{"formula": "Sr2La2MgIn3", "sg": "R3m", "xc": "HSE06", "density of states within about 0.4 eV of the Fermi energy [states/eV per atom]": 0.571}
{"formula": "L21 Co₂MnGe", "case": "gallium-on-manganese substitution, site fraction 1/8", "xc": "r2SCAN", "density of states within about 0.4 eV of the Fermi energy [states/eV per atom]": 0.401, "total spin magnetic moment of the cell [μ_B]": 36.42, "highest spin magnetic moment among all atomic sites [μ_B]": 3.289}
{"formula": "CaCuSn", "sg": "P-62m", "xc": "HSE06", "calculated bandgap energy [eV]": 0.00}
{"formula": "RhRuMgSi(110) surface", "sg": "F4̄3m", "case": "10.5 Å thick film", "xc": "BEEF-vdW", "work function [eV]": 4.50}
{"formula": "PtLaGe₃(100) surface", "sg": "P2/m", "case": "17.0 Å thick film", "xc": "HSE06", "work function [eV]": 4.13}
{"formula": "RuIr2Cu2Al4", "sg": "I-4m2", "case": "(100) surface, 8.1 Å film", "xc": "optB88-vdW", "remark": "doubtful: it includes the strain energy of another functional's geometry", "specific surface energy [J m⁻²]": 0.53}
{"formula": "Cu2TeSe3", "sg": "Cc", "case": "(010) surface, 17.1 Å film", "xc": "PBEsol", "E_vac − E_CBM [eV]": 4.39}
{"formula": "Ba₂CN₂Br₂", "sg": "C2/m", "case": "neutral barium-site vacancy, 28-atom supercell", "xc": "vdW-DF", "calculated largest gap near EF [eV]": 4.145, "calculated occupied-unoccupied gap [eV]": 0.000}
{"formula": "MnAg₂F₆", "sg": "C2/m", "case": "mercury-on-silver substitution, site fraction 1/6", "xc": "DD-r²SCANH", "calculated occupied-unoccupied gap [eV]": 2.348, "total spin magnetic moment of the cell [μ_B]": 10, "highest spin magnetic moment among all atomic sites [μ_B]": 3.467}
{"formula": "Pt7ZnSi2", "sg": "I4/mmm", "case": "neutral Si interstitial, 30-atom cell, from the pure elements", "xc": "MACE-MPA-0 (machine-learned potential)", "formation energy [eV]": 0.48}
{"formula": "YZnPS", "case": "sheet", "xc": "r2SCAN", "calculated largest gap near EF [eV]": 1.458, "calculated occupied-unoccupied gap [eV]": 1.458}
{"formula": "In2TeS4", "sg": "I4/m", "case": "neutral In vacancy, 28-atom cell", "xc": "PBE0", "calculated largest gap near EF [eV]": 1.299, "calculated occupied-unoccupied gap [eV]": 0.729, "total spin magnetic moment of the cell [μ_B]": 3, "highest spin magnetic moment among all atomic sites [μ_B]": 0.215}
{"formula": "Al₂BPAs₂(112̄0) surface", "sg": "P3m1", "case": "5.6 Å thick film", "xc": "HISS+SOC", "calculated bandgap energy [eV]": 1.01}
{"formula": "AuAg₃Se₂", "sg": "R32", "observed": "AuAg3Se2 (I4132): formation enthalpy = -77.17 kJ/mol, or -0.1333 eV/atom (powder, 298.15 K, EMF of solid-state galvanic cells)", "xc": "MS-B86bl", "remark": "doubtful: it includes the strain energy of another functional's geometry", "heat of formation [eV per atom]": 0.00}
{"formula": "Fe₄HfGe₂(100) surface", "sg": "P4₂/mnm", "case": "10.4 Å thick film", "xc": "PBEsol+DMFT", "calculated bandgap energy [eV]": 0.00}
{"formula": "FeIrGa", "sg": "P-62m", "case": "neutral Ir-on-Ga antisite, 27-atom cell, from the pure elements", "xc": "PBEsol", "formation energy [eV]": 0.83}